Calculated properties

With PBE+U, we obtain for La₃CrSnO₈ (space group Cmcm, orthorhombic) a lattice parameter a of 5.855 Å, a unit-cell parameter b of 18.00 Å and a cell parameter along the c axis of 7.928 Å.

With GGA-PBE, we obtain for HfZr₂TiN₄ (space group Pmm2, orthorhombic) (+1% uniaxial strain parallel to [100]) a lattice parameter a of 3.161 Å, a unit-cell parameter b of 5.391 Å, a cell parameter along the c axis of 5.398 Å, a calculated density of 8.391 g cm⁻³, a mean nearest-neighbour distance of 2.227 Å and a shortest Ti–X distance (X in the first shell) of 2.198 Å.

Calculations on Co3NiSi8 (space group Cmmm) with LDA yield a lattice parameter a of 7.501 Å, a unit-cell parameter b of 10.59 Å, a cell parameter along the c axis of 3.738 Å, a calculated density of 5.146 g cm⁻³ and a mean nearest-neighbour distance of 2.283 Å.

With GGA-PBEsol, we obtain for Sr₂GaMnO₅F (space group Pmmm, orthorhombic) (remark: not the ground state) a lattice parameter a of 3.796 Å, a unit-cell parameter b of 3.890 Å, a cell parameter along the c axis of 7.668 Å, a calculated density of 5.849 g cm⁻³ and a mean nearest-neighbour distance of 2.046 Å.

Calculations on ordered Cd₀.₅Hg₀.₅S (space group R3m, rhombohedral) (-2.4% isotropic strain within the (0001) plane) with r²SCAN yield a lattice parameter a of 4.084 Å, a cell parameter along the c axis of 20.90 Å, a calculated density of 6.224 g cm⁻³, a mean nearest-neighbour distance of 2.533 Å, a shortest S–X distance (X in the first shell) of 2.529 Å and a first-shell S bond distance (max.) of 2.553 Å.

With PBE+D3(BJ), we obtain for CdI₂ (space group R3m, rhombohedral) a lattice parameter a of 4.249 Å, a cell parameter along the c axis of 122.5 Å, a calculated density of 5.717 g cm⁻³, a mean nearest-neighbour distance of 3.001 Å and a d_min(Cd–any atom) of 3.001 Å. Measurements on it find a = 4.24, c = 123.03 Å (diffraction). Measurements on CdI2 (CdI2 type, P-3m1) find a density of 5.679 g/cm³ (X-ray density).

Calculations on PtReS₄ (space group P2/m, monoclinic) (pressurized to 1 GPa) with rev-vdW-DF2 yield a lattice parameter a of 5.037 Å, a unit-cell parameter b of 3.323 Å, a cell parameter along the c axis of 6.335 Å, a calculated density of 7.986 g cm⁻³, a mean nearest-neighbour distance of 2.389 Å and a shortest Re–X distance (X in the first shell) of 2.380 Å.

Calculations on Na2Nb2O3S3 (space group R3) with GGA-PBE yield a lattice parameter a of 6.076 Å, a cell parameter along the c axis of 16.04 Å, a calculated density of 3.652 g cm⁻³ and a mean nearest-neighbour distance of 2.180 Å.

Calculations on Hf₂Nb₂CN₃ (space group Pm, monoclinic) (+1.5% isotropic strain within the (001) plane) with r²SCAN yield a lattice parameter a of 5.592 Å, a unit-cell parameter b of 3.215 Å, a cell parameter along the c axis of 5.515 Å, a calculated density of 10.68 g cm⁻³, a mean nearest-neighbour distance of 2.211 Å and a shortest N–X distance (X in the first shell) of 2.213 Å.

With GGA-PBE, we obtain for LiOsCa₂O₆ (space group Fm3̄m, cubic) (pressurized to 6 GPa) a lattice parameter a of 7.586 Å, a calculated density of 5.680 g cm⁻³, a mean nearest-neighbour distance of 2.037 Å, a shortest Ca–X distance (X in the first shell) of 2.682 Å, a first-shell Ca bond distance (max.) of 2.682 Å and a change in cell volume of -5.044 %.

With PBE+D3(BJ), we obtain for In₃Se₂S (space group Cm, monoclinic) (-1.5% isotropic strain within the (001) plane) a lattice parameter a of 20.37 Å, a unit-cell parameter b of 3.927 Å, a cell parameter along the c axis of 8.633 Å, a calculated density of 5.327 g cm⁻³, a mean nearest-neighbour distance of 2.586 Å and a shortest In–X distance (X in the first shell) of 2.531 Å.

With GGA-PBE, we obtain for Cr₃B₄ (space group Immm, orthorhombic) a lattice parameter a of 2.918 Å, a unit-cell parameter b of 2.938 Å, a cell parameter along the c axis of 13.02 Å, a calculated density of 5.928 g cm⁻³, a mean nearest-neighbour distance of 1.925 Å and a shortest Cr–X distance (X in the first shell) of 2.132 Å. In the lab, it shows a = 2.952, b = 2.986, c = 13.02 Å (diffraction, on the paper's own axes) and a density of 5.76 g/cm³ (orthorhombic).

Calculations on NaNiSnO₄ (space group Pmc2₁, orthorhombic) with PBE+U yield a lattice parameter a of 3.048 Å, a unit-cell parameter b of 5.726 Å and a cell parameter along the c axis of 10.34 Å.

Calculations on Ti₃Ag (space group Pm3̄m, cubic) with GGA-PBE yield a lattice parameter a of 4.098 Å, a calculated density of 6.070 g cm⁻³, a mean nearest-neighbour distance of 2.897 Å, a shortest Ag–X distance (X in the first shell) of 2.897 Å and a first-shell Ag bond distance (max.) of 2.897 Å.

Calculations on ordered Ge₀.₂₅Si₀.₇₅C (space group Cm, monoclinic) with GGA-PBEsol yield a lattice parameter a of 11.58 Å, a unit-cell parameter b of 3.118 Å, a cell parameter along the c axis of 5.400 Å, a calculated density of 3.944 g cm⁻³, a mean nearest-neighbour distance of 1.896 Å and a ∠(a, c) of the conventional cell of 117.8 °.

With PBE+U, we obtain for Ni₂CrGa₃O₈ (space group P1, triclinic) a lattice parameter a of 5.954 Å, a unit-cell parameter b of 5.988 Å and a cell parameter along the c axis of 10.34 Å.